DFT results

crystal	space group	case	method	remark	result	measured
Ni8As2P	C2/m	+0.8% biaxial strain in the (001) plane	HISS	-	theoretical band gap E<sub>g</sub> 0.00 eV	-
Y<sub>3</sub>AlN	Pm-3m	-	N12	-	Poisson's ratio (Voigt–Reuss–Hill average) 0.209; longitudinal wave velocity of the polycrystalline aggregate 6.260 km/s; transverse elastic wave velocity in the polycrystal 3.796 km/s; Debye temperature (elastic) 452.0 K	-
Pt<sub>2</sub>AgCu<sub>3</sub>Al<sub>2</sub>	R3m	-	PBEsol	-	theoretical band gap E<sub>g</sub> 0.00 eV	-
In2Ga3Al3As8	P3m1	-	r2SCAN	-	average volume per atom 24.2 Å^3/atom	-
Sc<sub>2</sub>Sb	P4/nmm	-	HSE06	-	density of states within about 0.2 eV of the Fermi energy 0.498 states/eV per atom	-
Re<sub>3</sub>Ir	Pm-3m	biaxial ε<sub>∥</sub> = +2%, (001) plane	r2SCAN	-	theoretical band gap E<sub>g</sub> 0.00 eV	-
Mg<sub>2</sub>PN<sub>3</sub>	Cmc2<sub>1</sub>	biaxial ε<sub>∥</sub> = -1.2%, (100) plane	DD-r2SCANH	-	theoretical band gap E<sub>g</sub> 6.25 eV	unstrained Mg2PN3 (Cmc21): band gap 5.0 eV (powder, diffuse reflectance)
Ba<sub>2</sub>La<sub>2</sub>O<sub>5</sub>	P4/mmm	-	r2SCAN	-	average electron effective mass 0.45 mₑ	-
CdY	Pm-3m	at the lattice parameters of ZnY	r2SCAN	-	elastic tensor component C<sub>44</sub> 67.67 GPa; Poisson's ratio (Voigt–Reuss–Hill average) 0.338	-
Au<sub>2</sub>Al<sub>2</sub>C<sub>3</sub>	R3m	-	AM05	-	E<sub>form</sub> 0.91 eV per atom	-
Ti<sub>2</sub>TaRu<sub>3</sub>	Cmmm	-	LDA	doubtful: it includes the strain energy of another functional's geometry	E<sub>form</sub> -0.59 eV per atom	-
Rh<sub>5</sub>Cu	P-3m1	-	rVV10	-	density of states within about 0.2 eV of the Fermi energy 1.335 states/eV per atom	-